Compound, Symmetry, Case, experiment, Functional, Remark, Result
lutetium tantalate, I-4m2, -, -, MACE-MPA-0 (machine-learned potential), -, C44 31.11 GPa; νH 0.369; polycrystalline longitudinal elastic wave velocity vl 5.401 km s⁻¹; isotropic aggregate VS 2.459 km s⁻¹; θD^el 338.8 K
InGa3S4, P3m1, -, -, PET-MAD-S 1.6+D3(BJ) (machine-learned potential), -, C44 10.85 GPa; νH 0.261
CsCl-type AlRu, -, -, "Poisson's ratio 0.28 (polycrystal, experimental column of Table 8)", PBEsol, -, C44 136.9 GPa; νH 0.279; polycrystalline longitudinal elastic wave velocity vl 6.804 km s⁻¹; isotropic aggregate VS 3.770 km s⁻¹; θD^el 528.7 K
K2LiOs2O6, R-3, -, -, SevenNet-l3i5 (machine-learned potential), -, C44 18.18 GPa
divanadium carbide, P-3m1, -, "VC0.5 (alloy, orthorhombic, Pbcn): Debye temperature 490 K (calorimetric)", PET-OMAD-S (machine-learned potential), -, C44 53.63 GPa; νH 0.324; polycrystalline longitudinal elastic wave velocity vl 7.480 km s⁻¹; isotropic aggregate VS 3.820 km s⁻¹; θD^el 580.8 K
LuYO3, P3m1, -, -, PBEsol, -, C44 91.65 GPa; νH 0.358; polycrystalline longitudinal elastic wave velocity vl 5.271 km s⁻¹; isotropic aggregate VS 2.482 km s⁻¹; θD^el 356.3 K
Nb3VWC5, R3m, -, -, PET-OMat-S (machine-learned potential), -, C44 190.4 GPa; νH 0.267; polycrystalline longitudinal elastic wave velocity vl 7.620 km s⁻¹; isotropic aggregate VS 4.296 km s⁻¹; θD^el 644.2 K
InGaAlAs3, P3m1, -, -, PBE, doubtful, C44 28.80 GPa; νH 0.274; Vickers hardness HV from an empirical formula 4.534 GPa; polycrystalline longitudinal elastic wave velocity vl 4.520 km s⁻¹; isotropic aggregate VS 2.523 km s⁻¹; θD^el 283.8 K
Fe3Cu3Sb2, P-4m2, -, -, MACE-MPA-0 (machine-learned potential), -, C44 48.64 GPa
TaNb2TiC3, R3m, -, -, MACE-MPA-0 (machine-learned potential), -, C44 5.51 GPa
IrAl, Pm-3m, at the lattice parameters of NiAl, -, PBE, -, C44 202.0 GPa; νH 0.327; polycrystalline longitudinal elastic wave velocity vl 6.312 km s⁻¹; isotropic aggregate VS 3.201 km s⁻¹; θD^el 464.8 K
SnSi5, P3m1, -, -, SevenNet-l3i5 (machine-learned potential), -, C44 33.59 GPa